- KBa3Nb4O12 (P4/mmm), neutral Nb interstitial, 40-atom cell, from the pure elements: LDA (remark: doubtful: it includes the strain energy of another functional's geometry) formation energy 5.70 eV
- V₂BaF₁₂ (P1, triclinic): PET-MAD-S 1.6+D3(BJ) (machine-learned potential) bulk modulus 17 GPa
- yttrium pyrogermanate (Y₂Ge₂O₇) (P4₃2₁2, tetragonal): HSE06 formation energy from the elements -2.73 eV atom⁻¹
- NiLiF₃ (R3̄, rhombohedral), neutral Ni on the Li site (Ni_Li), 40-atom host supercell, chemical potentials taken from the elemental phases: WC (remark: doubtful: it includes the strain energy of another functional's geometry) formation energy 5.25 eV
- LaPdIn4Ga2 (P4/mmm), Cd substituting for In, 1 in 16: r²SCAN+SOC (remark: doubtful: it includes the strain energy of another functional's geometry) ΔE_sub 0.07 eV
- HgZn3Se4 (Cm), Al substituting for Hg (site 2 of 2), 16.7% Al: r2SCAN cell parameter a 13.57 Å, b 4.076 Å, lattice constant c 14.22 Å, ⟨d_NN⟩ (dopant site, 4-fold coordination) 2.408 Å, ΔV_atom/V_atom -0.236 %
- Rh₂Sr₂GeSi (P4mm, tetragonal), Ca incorporated on the Sr sublattice (Ca_Sr) (next to 4 Rh and 4 Si), 1-in-8 replacement: r2SCAN ΔE_sub 0.01 eV
- NiCu₃Te₄ (P4̄3m, cubic), Bi incorporated on the Te sublattice (Bi_Te), 1-in-16 replacement: LDA (remark: doubtful: it includes the strain energy of another functional's geometry) ΔE_sub 0.70 eV
- PdPtBa₄Br₂ (P2/m, monoclinic), neutral Br self-interstitial (Brᵢ), 32-atom host supercell, chemical potentials taken from the elemental phases: PBEsol formation energy -1.91 eV
- Y₄N₂BrCl₅ (Cm, monoclinic): PBEsol volume per atom 22.6 A^3/atom
- KPO2F2 (Pnma), Si substituting for P, 1 in 4: r2SCAN ΔE_sub 0.94 eV
- Ga₂In₂AsSb₃ (Pm, monoclinic), neutral As self-interstitial (Asᵢ), 32-atom host supercell, chemical potentials taken from the elemental phases: r2SCAN formation energy 1.43 eV
- CrVO4-type PVO4 (Cmcm), neutral P-on-V antisite, 36-atom cell: r²SCAN+D3(BJ)-ATM (remark: not the ground state) M_tot per cell 10 μB, max. atomic spin moment m_s 1.662 μB
- InMgAg₂Sr₁₂ (Cmmm, orthorhombic): MACE-MPA-0 (machine-learned potential) volume per atom 44.0 A^3/atom
- La₂OSeF₂ (R3̄m, rhombohedral): r2SCAN cell parameter a 4.154 Å, lattice constant c 44.64 Å; vs expt.: a = 4.181, c = 44.782 Å (single crystal, single-crystal X-ray diffraction)
- Cu₂NiCo₄ (R3̄m, rhombohedral): EAM (force field) bulk modulus 155 GPa